Compound; Space group; System; Functional; Calculated energy band gap [eV]; measured
TlCl; Fm-3m, cubic; +2.25% axial strain along [001] at fixed cross-section; HSE06@PBE; 3.37; unstrained TlCl (Pm-3m): band gap = 3.2 eV (single crystal, luminescence excitation spectra)
SiO2; P6422; +4.5% uniaxial strain along [1-100], other dimensions held; PBE; 5.22; unstrained SiO2 (quartz, P3121): band gap = 9.0 eV (approximate)
InGa3O6; R3, rhombohedral; -; r2SCAN; 2.82; (In0.25Ga0.75)2O3 (alloy): band gap = 4.55 eV (film)
Zn3HgS2Se2; Pmm2, orthorhombic; -; HSE06@PBE; 1.50; -
CuAu-type InGaP2; -; +2% (001) biaxial strain; GW (G0W0 from PBE); 1.19; unstrained InGaP2 (alloy, F-43m): band gap = 1.9 eV (295 K)
InGaPAs; R3m, rhombohedral; -; HSE06; 0.45; -
FePt3; P4/mmm, tetragonal; +1.5% equibiaxial strain in (001), other strain components zero; PBEsol; 0.00; -
In3AlP4; Pmm2, orthorhombic; -; PBE0@PBE; 2.57; In3AlP4 (alloy, P63mc): band gap = 2.05 eV (nanostructure, 300 K, cathodoluminescence)
WSSe; Cm, monoclinic; +1.6% (100) biaxial strain; GFN1-xTB (tight binding); 1.24; WSSe (P3m1): optical gap = 1.84 eV (film, 1 layer, photoluminescence band centre)
Ti4C3N; Pm-3m, cubic; +1.5% [001] uniaxial strain; PBE+D2; 0.00; -
InAl3P2As2; Pmm2, orthorhombic; -0.8% [100] uniaxial strain; PBEsol+D3; 1.03; -
RuNbO4; Cmmm, orthorhombic; -1% (001) biaxial strain; PBE; 0.00; -
moissanite-6H (SiC); -; relaxed from P63mc polymorph 2; revPBE; 2.06; band gap = 3.05 eV (6H, approximate)
GaAl2N3; P3m1, trigonal; in the InAl2N3 lattice; PBEsol; 2.14; GaAl2N3 (alloy, P63mc): band gap = 4.87 eV (film, optical transmittance and reflectance)
TaWMoP3; P-6m2, hexagonal; P-6m2-ordered, unlike-pair fraction 14%; r2SCAN; 0.00; -
GeSb2SeTe3; -; free-standing 2D crystal, uniaxially strained by +2% along a shortest lattice vector, transverse dimensions unchanged; PBE0@PBE; 1.49; -